DFT results

- matlockite-type SrClF in P4/nmm: DFT-r2SCAN stiffness matrix element C33 76.0 GPa, stiffness matrix element C44 29.4 GPa; vs expt.: C33 = 76.8 GPa (ultrasonic and Brillouin scattering), C44 = 28.7 GPa (ultrasonic and Brillouin scattering)
- Bi4Si3O12 in I-43d: r²SCAN+rVV10 isotropic modulus of rigidity 57.9 GPa, isotropic Young's modulus 137 GPa, isotropic Poisson's ratio 0.187, stiffness matrix element C11 157 GPa, stiffness matrix element C12 31.5 GPa, stiffness matrix element C13 31.5 GPa
- chalcopyrite CuGaS2: DFT-PBEsol (remark: the highest of several in any direction) LO(Γ) frequency 381 1/cm
- ZnWO4 in P2/c: DFT-r2SCAN volume 11.0 Å³/atom; vs expt.: volume = 11.03 Å³/atom (diffraction)
- BeTe in F-43m, r²SCAN-relaxed geometry: G₀W₀@HSE06 calculated bandgap energy 3.34 eV; vs expt.: band gap = 2.8 eV (indirect)
- wulfenite (PbMoO4): DFT-r2SCAN stiffness matrix element C44 27.0 GPa, stiffness matrix element C66 39.7 GPa; vs expt.: C44 = 26.7 GPa (single crystal), C66 = 33.7 GPa (experiment of Coquin 1971)
- Ni3Sn-type LaAl3: vdW-DF-cx E_form -0.45 eV/atom; vs expt.: formation enthalpy = -176 kJ/mol (powder, direct calorimetry)
- CdI2-type CoI2: vdW-DF3-opt2 (remark: in its own antiferromagnetic order) magnetic moment per atom 0.00 μB per atom